First-principles data

In0.1875Al0.6875Ga0.125P/AlAs1−xPx (x = 0.6875), coherently strained to (001)-oriented Al0.9375Ga0.0625P was studied in HSE06+SOC, where its conduction band offset ΔEc (positive if lower in In0.1875Al0.6875Ga0.125P) equals -0.130 eV, its valence band offset ΔEv (positive if lower in AlAs0.3125P0.6875) equals -0.00684 eV, its computed band gap Eg of In0.1875Al0.6875Ga0.125P equals 2.13 eV and its computed band gap Eg of AlAs0.3125P0.6875 equals 1.99 eV.
Within r2SCAN+rVV10, cubic CuI(110) on Cu2O(110) is found to have a shortest distance across the interface of 1.94 Å.
WN(10-12) on SrBi2Ta2O9(100) was studied in r2SCAN+rVV10, where its shortest distance across the interface equals 2.02 Å and its interface dipole (ID) equals -1.64 eV.
Within r2SCAN+rVV10, ordered GeTe0.8Se0.2 [I4/mmm, no. 139] is found to have a shear modulus of 45 GPa and an elastic modulus of 106 GPa.
P63/mmc PdTe(10-10) on Pm-3n V3Si(110) was studied in r2SCAN+rVV10, where its work of separation (WoS) equals 3.60 J m⁻², its shortest distance across the interface equals 2.47 Å and its work function of PdTe minus that of V3Si equals 1.08 eV.
Within r2SCAN+rVV10, Sr(0001) on Zn2SiO4(12-3-1), fit 2 is found to have a shortest distance across the interface of 2.34 Å and an interface dipole (ID) of -1.04 eV.
Within r2SCAN with HSE06 band edges, Cu/CdZnTe2(001) (remark: this method failed a lab check: a barrier's change between two contacts on one III–V crystal; this method failed a lab check: a barrier's change between two nitrides or other such compounds on Si or Ge) is found to have an electron barrier height of 0.541 eV and a hole barrier height of 0.936 eV.
YAg(110) on HfS3(001) was studied in r2SCAN+rVV10 with HSE06 band edges (remark: this method failed a lab check: a barrier's change between two metals on one substrate), where its electron barrier height equals 0.0943 eV and its hole barrier height equals 1.84 eV.
C2/m AlNbO4(20-1) on Fm-3m Na2O(110) was studied in r2SCAN+rVV10 with HSE06 band edges, where its valence band offset ΔEv (positive if lower in Na2O) equals -3.24 eV and its conduction band offset ΔEc (positive if lower in Na2O) equals -1.72 eV.
P41212 TeO2(101) on F-43m ErAuSn(100) was studied in r2SCAN+rVV10, where its work of separation (WoS) equals 1.24 J m⁻², its shortest distance across the interface equals 2.13 Å and its interface dipole (ID) equals -0.305 eV.
Within r²SCAN, Co3InSn2 [P-6m2, no. 187] is found to have a density ρ of 8.51 g cm⁻³, an energy above the lowest-energy combination of other phases of 59 meV per atom, a cohesive energy (E_coh) of 3.79 eV atom⁻¹ and a Fermi-level density of states of 0.36 per eV per atom.
Within r2SCAN+rVV10, Ca3BiN(100) on ScAlN2(010) [wurtzite (10-10)], fit 3 is found to have a work of separation (WoS) of 1.71 J m⁻², a shortest distance across the interface of 2.14 Å and an interface dipole (ID) of -0.293 eV.
Within r2SCAN+rVV10 with HSE06 band edges, I41/amd ZrSiO4(100) on I4/mmm Ba2PbO4(110) is found to have a valence band offset ΔEv (positive if lower in Ba2PbO4) of -1.92 eV and a conduction band offset ΔEc (positive if lower in Ba2PbO4) of 2.16 eV.
D03 Fe3Si was studied in r²SCAN, where its shear modulus equals 49 GPa and its elastic modulus equals 136 GPa. As measured, Fe3Si (Fm-3m) has a shear modulus of 88 GPa (experimental value quoted from Rausch and Kayser) and a Young's modulus of 203.07 GPa.
Fm-3m Au(100) on P-3m1 La2O2S(0001) was studied in r2SCAN+rVV10 with HSE06 band edges (remark: this method failed a lab check: a barrier's change between two metals on one substrate), where its electron barrier height equals 2.28 eV and its hole barrier height equals 1.81 eV.
Within r2SCAN with HSE06 band edges, AlLu on amorphous HfO2 (remark: a learned potential made the glass; doubtful) is found to have a hole barrier height of 4.54 eV.